Simulation summary

* Fe2Pt5 (space group C2/c): r²SCAN shear elastic modulus 68 GPa, Young modulus 185 GPa
* α-MnMoO4 (space group #12), face: (0 0 1): r²SCAN minimum surface energy among terminations of the (001) plane 0.40 J/m^2
* Na2ReO3 (space group #11): r2SCAN+rVV10 max. atomic moment 0.83 μB, Js 0.00 T, energy gain of the FM state over the most stable alternative spin configuration -125 meV per magnetic atom
* Ti3Nb13 (space group #221), (321)-oriented surface: r²SCAN surface energy γ 2.33 J/m^2
* Sn (space group P6/mmm): r²SCAN cell volume per atom 27.5 Å³/atom; vs experiment: Sn (I41/amd): volume 27.06 Å³/atom (298 K, diffraction)
* BiTiNbO6 (space group #33), (210)-oriented surface: r²SCAN E_ads of NH3 (r2SCAN) -1.14 eV
* Co3Ir5 (space group #15), pH: 0: a Pourbaix diagram (r2SCAN, with tabulated energies of ions and oxides) Pourbaix decomposition energy at pH 0 and 0.34 V 0.64 eV/atom, atomic fraction lost to dissolution or gas evolution at pH 0 and 0.34 V (excluding O and H) 38 %, Pilling–Bedworth ratio for the O-containing solids formed at pH 0 and 0.34 V 0.0
* EuMgPd (space group #62): r²SCAN (remark: the magnetic order is undecided) max. atomic moment 6.82 μB, Js 1.18 T, magnitude of the spin polarisation P at the Fermi energy 42 %, energy gain of the FM state over the most stable alternative spin configuration 2 meV per magnetic atom
* Ba4Sr2Gd2Co4O15 (space group #9): r2SCAN+U K0 100 GPa
* TaSi (space group #62), (210)-oriented surface: RPBE energy of adsorption of CO (GGA-RPBE) -1.258 eV
* CdGe2Te3 (space group #71): r2SCAN+rVV10 heat of formation -0.15 eV/atom
* CuGa3As2Te2 (space group P-4m2), (100) surface: r2SCAN+rVV10 (remark: may be polar) surface energy γ 0.70 J/m^2
* orthorhombic GeS: G0W0 from r2SCAN bandgap calculated with G0W0 1.86 eV; vs experiment: band gap 1.6 eV
* Ba7W16SbO48 (space group #1): r2SCAN+U cell volume per atom 15.7 Å³/atom
* ilmenite-type MnSnO3: a search for hops corrected in HSE06 (with a learned potential, which alone relaxed some or all structures) (remark: here with no correction for the supercell's size) HSE06 diffusion barrier for interstitial copper along the most favourable path 0.707 eV
* Na5H7Se4O18 (space group P-1): a fit to the RPA's screening (on r2SCAN's bands) screening parameter μ 1.35 Å⁻¹